HSE06 run on Al4CuPd3Zr4 (space group P2/m) finished: mean atomic volume = 16.9 A^3/atom
HISS run on As6CuPdZr4 (space group I-42m) finished: mean atomic volume = 18.4 A^3/atom
r2SCAN run on AlGa3S4 (space group C2) finished: E_form = -0.75 eV per atom
PBEsol+SOC run on Ca3CoO6 (space group C2/m) finished: electronic DOS in a window of about ±0.2 eV centered on the Fermi energy = 0.681 states/eV per atom, maximum atom-resolved spin moment = 1.421 μ_B, maximum absolute site-resolved orbital moment m_orb = 0.044 μ_B
PBEsol run on Ni8V (space group I4/mmm) finished: second-order elastic constant C13 = 197.7 GPa, second-order elastic constant C33 = 315.6 GPa, second-order elastic constant C44 = 150.3 GPa, maximum atom-resolved spin moment = 0.225 μ_B, polycrystalline Poisson's ratio ν (Hill average) = 0.308, polycrystalline longitudinal elastic wave velocity v_l = 6.411 km s⁻¹
PBEsol run on O5Sb2Si (space group Cmc2_1) finished: relative permittivity ε_r (electronic contribution, averaged over directions) = 4.834, mean long-wavelength refractive index = 2.199
r2SCAN run on Co4Pt (space group Immm) (remark: without LO-TO splitting) finished: ω_max(Γ) = 252 1/cm
PBEsol run on LiPZn (space group P4/nmm) finished: computed E_g (direct) = 1.172 eV
PBEsol run on Au2CoCuSn2 (space group Immm) (remark: not the ground state) finished: distance from tin to the furthest atom in its first coordination sphere = 2.855 Å
SevenNet-0+D3(BJ) (machine-learned potential) run on K2Mg2O7Si2 (space group P-31m), 1.5 GPa finished: mean atomic volume = 11.3 A^3/atom
PBEsol run on AsHNa2 (space group I4mm) (remark: doubtful) finished: total (electronic + ionic) dielectric constant = 9.1
DD-r2SCANH run on Mg4SnSiO8 (space group F-43m) finished: computed band gap = 6.65 eV
r2SCAN run on CSi (space group I2_12_12_1), 20 GPa (remark: without LO-TO splitting) finished: ω_max(Γ) = 951 1/cm; vs experiment: CSi (3-layer polytype, F-43m) at ambient pressure: highest zone-centre phonon 795 cm⁻¹ (Raman)
PBEsol run on BeMg3Se4 (space group I-42m) finished: computed E_g (direct) = 2.651 eV
r2SCAN run on ordered Cd0.5Zn0.5SnAs2 (space group I-4), 6 GPa (remark: without LO-TO splitting) finished: ω_max(Γ) = 261 1/cm
PBEsol run on H4Li2Mg (space group I4/mmm) finished: wavenumber of the lowest-lying optical phonon at the Brillouin zone centre (negative if imaginary) = -320.0 1/cm